With GGA-PBEsol, we obtain for lanthanum manganese germanide (LaMn₂Ge₂) in I4/mmm, #139 a D(E) averaged from about 0.2 eV below to about 0.2 eV above EF of 0.651 states/eV per atom, a degree of spin polarisation around EF of -23.02 % and a largest local spin magnetic moment μ_spin of 1.991 Bohr magnetons. Experiment gives LaMn2Ge2 (I4/mmm) an ordered moment of 3 μB (for Mn, 2 K, neutron diffraction).
Calculations on tin platinum telluride (SnPtTe₄) in P2/m, #10 (+2.4% strain along [010], no Poisson relaxation) with GGA-PBE yield a D(E) averaged from about 0.2 eV below to about 0.2 eV above EF of 0.348 states/eV per atom, a total energy per atom referenced to zero strain of 5.138 meV/atom and a uniaxial stress (tension positive) of 2.268 GPa.
With GGA-PBE, we obtain for intermetallic WCo₂ in I4/mmm, #139 a D(E) averaged from about 0.2 eV below to about 0.2 eV above EF of 1.242 states/eV per atom, an avg. Fermi velocity vF of 2.865 10⁵ m/s, a degree of spin polarisation around EF of -38.36 % and a largest local spin magnetic moment μ_spin of 1.134 Bohr magnetons.
With GGA-PBEsol, we obtain for Ni2GeSi in Pmc21 (-3% biaxial strain in the (001) plane) a D(E) averaged from about 0.2 eV below to about 0.2 eV above EF of 0.253 states/eV per atom.
With optB86b-vdW, we obtain for AuO2 in Cmcm a D(E) averaged from about 0.2 eV below to about 0.2 eV above EF of 0.774 states/eV per atom.
Calculations on intermetallic SrMg₂Pb in P4/mmm, #123 with WC yield a D(E) averaged from about 0.2 eV below to about 0.2 eV above EF of 0.517 states/eV per atom and an avg. Fermi velocity vF of 6.329 10⁵ m/s.
With WC, we obtain for intermetallic PdAuAg₆ in P4/mmm, #123 a D(E) averaged from about 0.2 eV below to about 0.2 eV above EF of 0.235 states/eV per atom.
With GGA-PBEsol, we obtain for intermetallic Ir₃Pb in Pm3̄m, #221 a D(E) averaged from about 0.2 eV below to about 0.2 eV above EF of 1.315 states/eV per atom.
Calculations on Si3C2Ge in P3m1 with DFT-LDA yield a D(E) averaged from about 0.2 eV below to about 0.2 eV above EF of 0.173 states/eV per atom.
With GGA-PBE, we obtain for ZrSi₃C₂Ge₂ in P3m1, #156 a D(E) averaged from about 0.2 eV below to about 0.2 eV above EF of 0.363 states/eV per atom.
With GGA-PBE, we obtain for FeSb2 in Pnnm (on the lattice of RuSb2) a D(E) averaged from about 0.2 eV below to about 0.2 eV above EF of 0.932 states/eV per atom, a degree of spin polarisation around EF of -65.24 % and a largest local spin magnetic moment μ_spin of 1.005 Bohr magnetons.
Calculations on Fe in Im-3m (+1.6% biaxial strain in the (001) plane, other dimensions held) with GGA-PBE yield a D(E) averaged from about 0.2 eV below to about 0.2 eV above EF of 0.894 states/eV per atom, an avg. Fermi velocity vF of 4.285 10⁵ m/s, a degree of spin polarisation around EF of 47.16 % and a largest local spin magnetic moment μ_spin of 2.133 Bohr magnetons. In experiments on unstrained Fe (Im-3m), the ordered moment is 2.2 μB (for Fe, polarized neutron diffraction).